formula	space group	theory	remark	formation enthalpy [eV atom⁻¹]	lab value
GeNiW	P4/nmm	PBE	-	0.03	-
Co16Ge7Nb6	Fm-3m	PBE	-	-0.30	-
Ge3N4	I-43d	PW91	doubtful: it includes the strain energy of another functional's geometry	0.06	Ge3N4 (phase not stated): formation enthalpy = -61.9 kJ/mol, or -0.0917 eV/atom (298 K)
CaHgI3	R3c	PBEsol	-	-1.11	-
ordered Mg0.25Cd0.25Zn0.5O	Cm	LDA	doubtful: it includes the strain energy of another functional's geometry	-1.84	-
AlCo2Fe	Fm-3m	LAK	doubtful: it includes the strain energy of another functional's geometry	-0.32	AlCo2Fe (alloy, Pm-3m): formation enthalpy = -90 kJ/mol (298 K, high-temperature direct synthesis calorimetry)
Zr5TiN6	Pmmm	optB88-vdW	doubtful: it includes the strain energy of another functional's geometry	-1.94	-
BErMn2Si	Cmcm	PBE	-	-0.41	-
O6PbSn2Zr	P4/mmm	PBEsol	doubtful: it includes the strain energy of another functional's geometry	-1.59	-
C2NZr3	P63/mcm	r2SCAN+D3(BJ)-ATM	doubtful: it includes the strain energy of another functional's geometry	-1.24	-
CdO4Sn3	P4mm	LDA	-	-1.33	-
AlAs3Ga2	P3m1	r2SCAN	-	-0.52	-
AuGaS2	P3m1	PET-MAD-S 1.6 (machine-learned potential)	-	-0.32	-
ordered Sn0.3Ge0.4Si0.3	Cm	PBE	-	0.09	-
NbO8TiW2	Cmm2	LAK	doubtful: it includes the strain energy of another functional's geometry	-2.59	-
As2NdRh2	P4/nmm	PBE	-	-0.92	-
BiGeSbTe4	R3m	r2SCAN	doubtful: it includes the strain energy of another functional's geometry	0.04	-
Zr3ZnN	Cmcm	PBEsol	doubtful: it includes the strain energy of another functional's geometry	-1.00	-
In2Al4N3Sb3	P3m1	r2SCAN+rVV10	-	-0.33	-
Hg4MgSeTe4	I-4	SCAN	doubtful: it includes the strain energy of another functional's geometry	-0.32	-
BaH2Te2Ti	Pmm2	PBEsol	doubtful: it includes the strain energy of another functional's geometry	-0.70	-
CoCu	Pm-3m	PW91	doubtful: it includes the strain energy of another functional's geometry	0.30	-
Mo4Se5Te3	Pm	LDA	doubtful: it includes the strain energy of another functional's geometry	-0.55	-
Be4HgTe5	I-4m2	PBEsol	-	-0.29	-